First-principles data

AlBN2 [Cm], +1% biaxial strain in the (100) plane
functional: r2SCAN+rVV10
volume per atom: 9.0 Å³/atom

BaTiF6 [R-3m]
functional: DFT-r2SCAN
volume per atom: 14.3 Å³/atom

cubic YOF [F-43m]
functional: PET-OMat-S (machine-learned potential)
volume per atom: 13.2 Å³/atom
experimental value: YOF (R-3m): volume 13.10 Å³/atom (diffraction)

Ag₂CaO₄ [I4₁/a]
functional: r2SCAN+D3(BJ)
volume per atom: 12.5 Å³/atom

Hf3Ni6Zn2Ga [Immm]
functional: MACE-MPA-0 (machine-learned potential)
volume per atom: 14.0 Å³/atom

InAsS [P2₁/m]
functional: SCAN+rVV10
volume per atom: 21.7 Å³/atom

NbK₂SbO₆ [Fm-3m]
functional: PET-OMAD-S (machine-learned potential)
volume per atom: 12.6 Å³/atom

Ga₄Mo₂Ti₅Hf [C2/m], +0.8% (001) biaxial strain
functional: DFT-HSE06
volume per atom: 16.2 Å³/atom